DFT results

When Sc5Se7 (C2/m) is calculated with r2SCAN+rVV10, the ρ is 4.90 g cm⁻³, the energy above the lowest-energy combination of other phases is 58 meV/atom, the crystal binding energy relative to isolated atoms is 5.25 eV per atom and the N(E_F) is 0.24 per eV per atom.
When monoclinic SiTeS (C2/m) is calculated with hybrid DFT (HSE06), the theoretical E_g is 2.45 eV.
We ran r2SCAN+rVV10 on orthorhombic InSbTe3 (Pnma) and found that its ρ is 5.90 g cm⁻³, its energy above the lowest-energy combination of other phases is 36 meV/atom and its crystal binding energy relative to isolated atoms is 2.83 eV per atom.
We ran DFT (r2SCAN) on rhombohedral TlZn3GaO6 (R3m) and found that its formation energy from the elements is -1.53 eV per atom.
We ran r2SCAN+rVV10 on triclinic Pd4Ag7Au (P-1) and found that its theoretical E_g is 0.00 eV.
We ran DFT (r2SCAN) on RbB3O5 (P212121) and found that its atomic volume is 12.8 Å³/atom. In the lab, RbB3O5 (P212121) shows a volume of 12.39 Å³/atom (diffraction).
We ran DFT (r2SCAN) on the (112) orthorhombic DyTaN2 surface (Pnma) and found that its work function φ is 3.62 eV.
When triclinic Mg9V10O24 (P-1) is calculated with r2SCAN+U, the theoretical E_g is 0.72 eV.
When cubic strontium germanate (SrGeO3) (Pm-3m) is calculated with DFT (r2SCAN), the ρ is 6.29 g cm⁻³, the energy above the lowest-energy combination of other phases is 84 meV/atom and the crystal binding energy relative to isolated atoms is 5.28 eV per atom. When SrGeO3 (triclinic, P-1) is measured, the density is 4.47 g/cm³ (direct density measurement).
When the (001) surface of Y6Tl3O2 (I4/mmm) is calculated with r2SCAN+rVV10, the work function φ is 3.23 eV.
When AgHg2InSe4 (Cm) is calculated with the study of doping limits (r2SCAN+rVV10, against HSE06's band edges), the n-type doping limit below the conduction band minimum is -0.44 eV and the p-type dopability limit above the valence band edge is 0.28 eV.
We ran DFT (r2SCAN) on orthorhombic SrZn4 (Cmcm) and found that its ρ is 5.79 g cm⁻³, its energy above the lowest-energy combination of other phases is 16 meV/atom, its crystal binding energy relative to isolated atoms is 1.77 eV per atom and its N(E_F) is 0.50 per eV per atom.
When Th5PSe4 (I4/mmm) is calculated with DFT (r2SCAN), the shear modulus μ is 34 GPa and the modulus of elasticity is 92 GPa.
When the (110) facet of orthorhombic iron dititanate (FeTi2O5) (Cmcm) (on: cation, u: Fe 0 Ti 0) is calculated with r2SCAN+U with 0 eV on Fe and 0 eV on Ti (remark: with the H2O split), the H2O adsorption energy at a metal or metalloid cation site is -1.01 eV and the adsorption energy difference (H2O minus NH3) at a metal or metalloid cation site is 0.08 eV.
When the (100) CuAu-ordered Ga0.5Al0.5As surface (P-4m2) is calculated with r2SCAN+rVV10, the ionisation potential from a semi-local functional is 5.38 eV and the E_vac − E_CBM (semilocal DFT) is 3.90 eV.
When the (01-13) trigonal Ba3O2Br surface (P-3m1) is calculated with DFT (r2SCAN), the surface energy γ is 0.30 J/m2.